Relaxed structures from a DFT study of interstitial Ti in As2Se3 (C2/m)

They can include metastable forms and reference structures, such as a clean host or a free molecule. Learned potentials proposed many of the starting structures, and made any amorphous part.

A periodic cell (20 As, 30 Se and 1 Ti atoms, charge +1, net moment 1 μB), relaxed in HSE06 with forces of up to 0.11 eV/Å left:
51
Lattice="-0.8078 0 9.4708 6.8407 -9.333 0.0162 6.8407 9.333 0.0162" pbc="T T T"
Se 5.13 -5.745 0.171
Se 5.118 -1.673 0.166
Se 11.878 -0.044 0.383
Se 5.025 1.943 0.368
Se 4.772 5.616 0.414
As 6.597 -3.704 1.158
As 2.805 -1.867 1.24
As 9.659 3.772 1.268
As 9.592 0.062 1.425
As 2.744 1.834 1.417
Ti 9.11 -3.719 1.556
Se 7.231 3.786 2.587
Se 7.222 7.443 2.588
Se 7.221 -7.526 2.938
Se 7.231 0.093 2.936
Se 3.529 -3.714 3.114
Se 10.305 -1.926 3.14
Se 3.556 -0.025 3.145
Se 3.459 3.821 3.121
Se 10.41 1.928 3.17
Se 7.218 -3.716 3.352
As 1.329 -0.126 4.049
As 8.144 5.616 3.978
As 8.182 2.024 4.065
As 8.389 -5.957 4.511
As 8.395 -1.478 4.512
As 4.95 -5.609 5.431
As 4.953 -1.821 5.437
As 11.774 -0.02 5.382
As 4.933 1.92 5.368
As 4.891 5.616 5.466
Se 9.471 0.088 6.174
Se 2.625 1.813 6.152
Se 9.491 -3.713 6.302
Se 2.721 -1.872 6.298
Se 9.564 3.772 6.318
Se 5.885 -7.523 6.743
Se 5.919 -3.713 6.746
Se 5.878 0.093 6.755
Se 5.848 3.734 6.765
Se 5.85 7.494 6.764
As 3.37 -3.72 7.983
As 3.35 0.123 8.231
As 10.163 -1.907 8.336
As 10.208 1.773 8.259
As 3.317 3.8 8.331
Se 7.992 5.611 9.119
Se 1.069 0.035 9.201
Se 7.928 1.861 9.219
Se 7.881 -5.596 9.29
Se 7.889 -1.832 9.291

A periodic cell (20 As, 30 Se and 1 Ti atoms), relaxed in HSE06 with forces of up to 0.14 eV/Å left:
51
Lattice="-0.8078 0 9.4708 6.8407 -9.333 0.0162 6.8407 9.333 0.0162" pbc="T T T"
Se 5.154 -5.721 0.174
Se 5.145 -1.703 0.174
Se 11.87 -0.023 0.386
Se 5.015 1.924 0.373
Se 4.776 5.615 0.421
As 6.628 -3.71 1.247
As 2.81 -1.851 1.237
As 9.659 3.753 1.255
As 9.601 0.035 1.419
As 2.747 1.865 1.412
Ti 9.08 -3.718 1.519
Se 7.226 3.77 2.588
Se 7.218 7.457 2.593
Se 7.193 -7.476 2.925
Se 7.204 0.044 2.917
Se 3.528 -3.715 3.142
Se 10.282 -1.929 3.137
Se 3.434 3.825 3.118
Se 3.529 0.008 3.156
Se 10.382 1.894 3.179
Se 7.254 -3.709 3.427
As 1.297 -0.081 4.041
As 8.146 5.614 3.977
As 8.149 1.978 4.054
As 8.351 -5.916 4.512
As 8.355 -1.514 4.507
As 4.937 -5.605 5.43
As 4.935 -1.825 5.434
As 11.74 -0.007 5.403
As 4.903 1.907 5.389
As 4.933 5.616 5.439
Se 9.467 0.081 6.241
Se 2.622 1.821 6.215
Se 9.537 -3.714 6.284
Se 2.708 -1.866 6.292
Se 9.554 3.765 6.311
Se 5.907 3.73 6.727
Se 5.91 7.497 6.722
Se 5.876 -7.509 6.752
Se 5.905 -3.712 6.762
Se 5.87 0.078 6.762
As 3.414 -3.72 8.044
As 3.336 0.099 8.186
As 10.195 1.8 8.2
As 10.197 -1.903 8.323
As 3.35 3.799 8.312
Se 8.003 5.611 9.143
Se 7.915 -5.577 9.239
Se 7.923 -1.851 9.241
Se 1.069 0.017 9.19
Se 7.926 1.878 9.205

A periodic cell (20 As, 30 Se and 1 Ti atoms, charge +1, net moment 1 μB), relaxed in DD-RSH-CAM:
51
Lattice="-0.8078 0 9.4708 6.8407 -9.333 0.0162 6.8407 9.333 0.0162" pbc="T T T"
Se 5.134 -5.713 0.172
Se 5.12 -1.699 0.165
Se 11.889 -0.033 0.371
Se 5.033 1.931 0.358
Se 4.775 5.615 0.425
As 6.589 -3.7 1.156
As 2.783 -1.867 1.255
As 9.641 3.775 1.283
As 9.598 0.056 1.422
As 2.745 1.837 1.415
Ti 9.124 -3.721 1.558
Se 7.225 3.775 2.598
Se 7.214 7.451 2.598
Se 7.221 -7.51 2.922
Se 7.236 0.079 2.92
Se 3.529 -3.713 3.128
Se 10.33 -1.933 3.142
Se 3.482 3.825 3.121
Se 3.558 -0.02 3.159
Se 10.418 1.921 3.187
Se 7.213 -3.717 3.348
As 8.139 5.615 3.99
As 1.322 -0.107 4.06
As 8.181 2.004 4.079
As 8.388 -5.928 4.495
As 8.394 -1.508 4.495
As 4.935 -5.612 5.421
As 4.941 -1.82 5.429
As 11.772 -0.015 5.381
As 4.931 1.914 5.368
As 4.899 5.616 5.451
Se 9.471 0.077 6.195
Se 2.623 1.823 6.17
Se 9.492 -3.712 6.298
Se 2.7 -1.864 6.279
Se 9.542 3.766 6.302
Se 5.882 -7.518 6.749
Se 5.902 -3.713 6.757
Se 5.873 0.088 6.765
Se 5.849 3.735 6.77
Se 5.85 7.491 6.769
As 3.38 -3.717 7.995
As 3.352 0.113 8.203
As 10.214 1.785 8.231
As 10.183 -1.907 8.324
As 3.335 3.8 8.32
Se 7.981 5.61 9.135
Se 1.067 0.036 9.2
Se 7.929 1.859 9.219
Se 7.887 -5.581 9.291
Se 7.895 -1.846 9.293

A periodic cell (20 As, 30 Se and 1 Ti atoms), relaxed in DD-RSH-CAM:
51
Lattice="-0.8078 0 9.4708 6.8407 -9.333 0.0162 6.8407 9.333 0.0162" pbc="T T T"
Se 5.162 -5.714 0.171
Se 5.152 -1.711 0.171
Se 11.88 -0.021 0.382
Se 5.025 1.922 0.369
Se 4.778 5.615 0.421
As 6.619 -3.711 1.242
As 2.802 -1.852 1.24
As 9.651 3.753 1.258
As 9.599 0.036 1.419
As 2.745 1.863 1.412
Ti 9.091 -3.718 1.521
Se 7.228 3.765 2.59
Se 7.22 7.462 2.596
Se 7.197 -7.467 2.915
Se 7.209 0.035 2.907
Se 3.526 -3.715 3.145
Se 10.289 -1.935 3.14
Se 3.441 3.832 3.121
Se 3.537 0.007 3.163
Se 10.391 1.894 3.186
Se 7.251 -3.708 3.426
As 8.145 5.614 3.99
As 1.297 -0.073 4.051
As 8.149 1.97 4.064
As 8.353 -5.906 4.519
As 8.358 -1.523 4.513
As 4.933 -5.608 5.418
As 4.932 -1.822 5.422
As 11.74 -0.005 5.397
As 4.903 1.904 5.383
As 4.935 5.616 5.432
Se 9.458 0.082 6.249
Se 2.613 1.819 6.223
Se 9.532 -3.714 6.284
Se 2.7 -1.862 6.28
Se 9.546 3.761 6.3
Se 5.904 3.73 6.73
Se 5.907 7.497 6.725
Se 5.874 -7.508 6.755
Se 5.898 -3.712 6.76
Se 5.868 0.078 6.766
As 3.418 -3.719 8.044
As 3.34 0.097 8.179
As 10.199 1.803 8.193
As 10.203 -1.896 8.318
As 3.356 3.792 8.305
Se 7.995 5.611 9.147
Se 7.914 -5.57 9.25
Se 1.063 0.022 9.187
Se 7.92 1.874 9.202
Se 7.921 -1.859 9.251

A periodic cell (20 As and 30 Se atoms), relaxed in HSE06:
50
Lattice="-0.8078 0 9.4708 6.8407 -9.333 0.0162 6.8407 9.333 0.0162" pbc="T T T"
Se 4.999 -5.598 0.331
Se 5 -1.866 0.329
Se 11.847 -0.015 0.307
Se 5.007 1.885 0.291
Se 5.007 5.601 0.289
As 9.559 -3.732 1.327
As 2.726 -1.876 1.341
As 2.712 1.87 1.344
As 9.551 0.002 1.361
As 9.567 3.747 1.359
Se 7.117 -7.473 2.732
Se 7.11 -3.733 2.744
Se 7.117 0.007 2.732
Se 7.086 3.738 2.747
Se 7.087 7.463 2.746
Se 3.43 -3.734 3.211
Se 10.3 -1.861 3.244
Se 3.449 -0.013 3.224
Se 10.289 1.878 3.239
Se 3.459 3.726 3.228
As 8.075 -5.597 4.087
As 8.075 -1.87 4.087
As 1.221 -0.009 4.064
As 8.061 1.877 4.081
As 8.041 5.6 4.086
As 4.8 -5.599 5.449
As 4.801 -1.868 5.448
As 4.783 1.868 5.439
As 4.756 5.6 5.432
As 11.625 -0.002 5.457
Se 9.376 -3.732 6.313
Se 2.582 -1.873 6.326
Se 9.406 0.019 6.343
Se 2.565 1.849 6.327
Se 9.422 3.741 6.342
Se 5.774 -7.471 6.761
Se 5.784 -3.734 6.782
Se 5.775 0.004 6.76
Se 5.731 3.739 6.783
Se 5.732 7.461 6.783
As 3.34 -3.734 8.199
As 10.159 -1.86 8.204
As 3.318 0.01 8.196
As 10.157 1.854 8.213
As 3.32 3.725 8.187
Se 7.87 -5.602 9.25
Se 7.87 -1.867 9.25
Se 1.049 0.008 9.207
Se 7.888 1.856 9.224
Se 7.896 5.599 9.228

A periodic cell (20 As and 30 Se atoms), relaxed in DD-RSH-CAM:
50
Lattice="-0.8078 0 9.4708 6.8407 -9.333 0.0162 6.8407 9.333 0.0162" pbc="T T T"
Se 5.015 -5.587 0.236
Se 5.015 -1.877 0.235
Se 11.847 0.003 0.27
Se 5.007 1.867 0.255
Se 5.013 5.601 0.276
As 9.556 -3.732 1.31
As 2.703 -1.88 1.279
As 9.546 -0.018 1.31
As 2.707 1.89 1.294
As 9.545 3.748 1.295
Se 7.126 -7.467 2.724
Se 7.106 -3.733 2.715
Se 7.127 0 2.721
Se 7.127 3.721 2.721
Se 7.13 7.479 2.72
Se 3.46 -3.734 3.207
Se 10.299 -1.879 3.187
Se 3.489 0.01 3.224
Se 10.329 1.855 3.238
Se 3.458 3.745 3.171
As 8.074 -5.59 4.072
As 8.074 -1.876 4.071
As 1.259 0.002 4.079
As 8.1 1.865 4.094
As 8.065 5.599 4.078
As 4.714 -5.615 5.339
As 4.713 -1.85 5.338
As 11.61 0.001 5.385
As 4.766 1.865 5.367
As 4.795 5.6 5.404
Se 9.407 -3.733 6.281
Se 2.513 -1.85 6.266
Se 9.389 -0.007 6.297
Se 2.546 1.875 6.281
Se 9.353 3.717 6.28
Se 5.73 -7.463 6.7
Se 5.681 -3.733 6.718
Se 5.731 -0.003 6.698
Se 5.746 3.729 6.75
Se 5.748 7.47 6.749
As 3.376 -3.733 8.14
As 3.309 0.004 8.122
As 10.15 1.859 8.137
As 3.344 3.725 8.148
As 10.184 -1.86 8.166
Se 7.87 -5.614 9.203
Se 7.87 -1.855 9.201
Se 1.027 -0.008 9.183
Se 7.867 1.872 9.199
Se 7.855 5.599 9.245

A periodic cell (20 As, 30 Se and 1 Ti atoms, charge -1, atomic moments summing to 0.7 μB), relaxed in r2SCAN+rVV10:
51
Lattice="-0.8078 0 9.4708 6.8407 -9.333 0.0162 6.8407 9.333 0.0162" pbc="T T T"
Se 5.065 5.6 0.127
Se 5.088 -5.602 0.19
Se 5.088 -1.865 0.185
Se 11.901 0.001 0.209
Se 5.062 1.869 0.191
As 9.654 -3.73 1.138
As 2.679 -1.892 1.341
As 9.627 -0.065 1.368
As 2.793 1.937 1.354
As 9.527 3.763 1.358
Se 7.307 3.679 2.78
Se 7.305 7.518 2.776
Se 7.173 -7.437 2.851
Se 7.034 -3.734 2.889
Se 7.172 -0.033 2.852
Se 3.946 3.656 3.14
Se 3.608 -3.735 3.189
Se 10.787 -1.791 3.157
Se 3.64 0 3.3
Se 10.48 1.863 3.311
Ti 9.558 -3.733 4.005
As 1.379 0.026 4.172
As 8.223 1.84 4.189
As 8.247 5.598 4.231
As 7.54 -5.593 4.438
As 7.543 -1.876 4.44
As 5.213 5.599 4.969
As 11.431 -0.014 5.209
As 4.589 1.875 5.193
As 4.731 -5.641 5.374
As 4.734 -1.826 5.373
Se 9.254 -0.056 6.244
Se 2.412 1.92 6.228
Se 2.414 -1.861 6.32
Se 9.252 3.726 6.332
Se 8.99 -3.735 6.446
Se 5.588 3.799 6.64
Se 5.587 7.398 6.64
Se 5.669 -7.484 6.728
Se 5.666 0.018 6.728
Se 5.576 -3.733 6.842
As 10.181 -1.906 7.943
As 3.345 3.769 7.929
As 3.328 -3.733 8.045
As 3.377 -0.024 8.22
As 10.222 1.887 8.239
Se 1.003 0.026 9.31
Se 7.846 1.836 9.326
Se 7.807 -5.599 9.37
Se 7.803 -1.869 9.366
Se 7.743 5.599 9.399
